First-principles data

Ca₃SSe₂ [P6̄m2, #187] by DFT-PBE => cell parameter a 4.095 Å, lattice parameter c 10.61 Å, calculated density 3.343 g cm⁻³, ⟨d_NN⟩ 2.942 Å, smallest interatomic separation 2.921 Å
ordered Zr₀.₅Ti₀.₅Si₂ [C2/m, #12] by DFT-r2SCAN => cell parameter a 14.26 Å, cell length b 3.616 Å, lattice parameter c 7.231 Å, calculated density 4.479 g cm⁻³, ⟨d_NN⟩ 2.515 Å, lattice angle β of the conventional cell 90.09 deg
HfTi2NbN4 [P3m1], Zr substituting for Ti (site 1 of 2), 1 in 8 by DFT-PBE => cell parameter a 3.024 Å, lattice parameter c 10.70 Å, average nearest-neighbor distance at the 6-coordinate dopant site 2.223 Å, lattice volume change on a per-atom basis 1.583 %
WTa₃N₄ [P6̄m2, #187], O_N center (next to 3 Ta and 3 W), 6.25% O-doped by DFT-PBE => cell parameter a 2.937 Å, lattice parameter c 11.65 Å, average nearest-neighbor distance at the 6-coordinate dopant site 2.286 Å, lattice volume change on a per-atom basis 0.742 %
AlIn₂P₃ [Cc, #9] by DFT-r2SCAN => cell parameter a 12.18 Å, cell length b 7.030 Å, lattice parameter c 7.796 Å, calculated density 4.068 g cm⁻³, ⟨d_NN⟩ 2.425 Å, lattice angle β of the conventional cell 121.2 deg
AlGa₃In₄N₈ [P3m1, #156], Zn_In center (site 2 of 4), site fraction 1/12 by DFT-r2SCAN => cell parameter a 3.331 Å, lattice parameter c 21.95 Å, average nearest-neighbor distance at the 4-coordinate dopant site 2.017 Å, lattice volume change on a per-atom basis -1.336 %
CuAgS [Cmcm, #63] by DFT-PBEsol => cell parameter a 3.906 Å, cell length b 6.725 Å, lattice parameter c 8.046 Å, calculated density 6.394 g cm⁻³, ⟨d_NN⟩ 2.297 Å, smallest interatomic separation 2.241 Å [expt.: a = 4.06, b = 6.66, c = 7.99 Å (diffraction, on the paper's own axes), density 6.26 g/cm³ (stromeyerite, from X-ray cell)]
ScZnAlO4 [R3m] by DFT-PBEsol => cell parameter a 3.246 Å, lattice parameter c 26.00 Å, calculated density 4.227 g cm⁻³, ⟨d_NN⟩ 1.970 Å, smallest interatomic separation 1.875 Å
WMoS2Te2 [P-6m2], Cr substituting for W, 1 in 4 by rev-vdW-DF2 => cell parameter a 3.327 Å, lattice parameter c 13.22 Å, average nearest-neighbor distance at the 6-coordinate dopant site 2.387 Å, lattice volume change on a per-atom basis -1.100 %
MnMgBaO₃ [C2, #5], Ga_Mg center, site fraction 1/6 by DFT-PBE => cell parameter a 5.583 Å, cell length b 10.91 Å, lattice parameter c 3.569 Å, average nearest-neighbor distance at the 5-coordinate dopant site 2.035 Å, lattice volume change on a per-atom basis 0.628 %
MoWTa₂N₄ [P6̄m2, #187] by DFT-PBE => cell parameter a 2.886 Å, lattice parameter c 11.70 Å
ZnIn2Te4 [C2] by DFT-PBEsol => cell parameter a 8.635 Å, cell length b 12.29 Å, lattice parameter c 6.110 Å, calculated density 5.828 g cm⁻³, ⟨d_NN⟩ 2.696 Å, mean bond length at the In site for 4-fold coordination 2.810 Å [expt.: ZnIn2Te4 (defect chalcopyrite, I-4): density 5.83 g/cm³]
Fe₃Mn₂ [Immm, #71] by DFT-PBE (remark: doubtful) => cell parameter a 2.475 Å, cell length b 3.547 Å, lattice parameter c 12.51 Å, calculated density 8.391 g cm⁻³, ⟨d_NN⟩ 2.475 Å, smallest interatomic separation 2.475 Å
zinc-blende BN by DFT-PBE => cell parameter a 3.624 Å, calculated density 3.463 g cm⁻³, ⟨d_NN⟩ 1.569 Å, smallest interatomic separation 1.569 Å [expt.: a = 3.615 Å (zinc blende, high-pressure form), density 3.48 g/cm³ (cubic, zincblende, theoretical density)]
CaCu5-type Ni₅La, K_La center, 16.7% K-doped by DFT-PBEsol => cell parameter a 4.924 Å, lattice parameter c 3.910 Å, average nearest-neighbor distance at the 18-coordinate dopant site 3.065 Å, lattice volume change on a per-atom basis 0.166 %
γ-CuI by DFT-r2SCAN => cell parameter a 6.019 Å [expt.: a = 6.043 Å (sphalerite, 298 K)]